PBE+D3(BJ) predicts that a 2D sheet of TiSTe (P3m1, No. 156) (3-layer) (remark: doubtful) has an E<sub>vac</sub> − E<sub>F</sub> of 5.16 eV.
MACE-MPA-0 (machine-learned potential) gives the (010) surface of SnSiO4 (Cmmm) (6.5 Å film) a surface energy σ of 0.94 J/m2.
DFT-PBEsol predicts that PTaC<sub>2</sub> (R3m, No. 160) has a lattice parameter a of 3.039 angstrom, a cell parameter along the c axis of 17.29 angstrom, a mass per unit volume of 8.496 g/cm3, an average nearest-neighbour interatomic distance of 1.859 angstrom and a minimum nearest-neighbour distance of 1.734 angstrom.
HSE06@PBE gives the (001) surface of RuSe2 (Pa-3) (11.9 Å film) an E<sub>vac</sub> − E<sub>VBM</sub> of 5.58 eV.
DFT-PBE gives the (11-20) face of Zr<sub>2</sub>CN (R-3m, No. 166) (d<sub>slab</sub> = 6.6 Å) a N(E) within ~0.2 eV of E<sub>F</sub> of 0.519 states/eV per atom.
In the lab, GeS (orthorhombic layered, Pnma) shows an ionisation energy of 5.74 eV (XPS). HSE06@PBE predicts that a 2D sheet of orthorhombic germanium monosulfide (4-layer) has an E<sub>vac</sub> − E<sub>VBM</sub> of 5.22 eV.
When AlN (F-43m) is measured, the smallest direct gap is 5.93 eV (film, spectroscopic ellipsometry). PBE0@PBE gives the (110) face of 3C-aluminum nitride (d<sub>slab</sub> = 10.9 Å) a computed direct band gap of 4.701 eV.
DFT (LDA) gives the point defect As<sub>O</sub> (3-fold site) in zirconium germanate (F222, No. 22) (biaxially strained by +1.5% in the ordered crystal's own (110) plane, 1 out of 20) a net spin magnetisation per cell of 1 Bohr magnetons and a highest spin moment of any atom of 0.315 Bohr magnetons.
MACE-MPA-0 (machine-learned potential) gives the neutral point defect V<sub>Ga</sub> in Al<sub>3</sub>GaO<sub>6</sub> (R-3, No. 148) (40-atom simulation cell, with respect to the elemental phases) a formation energy E<sub>f</sub> of 8.72 eV.
r2SCAN+D3(BJ)-ATM predicts that the (11-20) face of ScTe<sub>2</sub>Sb<sub>3</sub>Se (R3m, No. 160) (d<sub>slab</sub> = 4.2 Å) has an E<sub>vac</sub> − E<sub>F</sub> of 4.59 eV.
DFT-r2SCAN gives a sheet of HfVTe4 (P2/m) (2 layers) a N(E) within ~0.2 eV of E<sub>F</sub> of 0.349 states/eV per atom, a spin polarization near E<sub>F</sub> of 44.23 % and a highest spin moment of any atom of 1.763 Bohr magnetons.
DFT-r2SCAN predicts that YScTaNbO<sub>8</sub> (P2, No. 3) has a ΔE<sub>f</sub> of -3.49 eV/atom.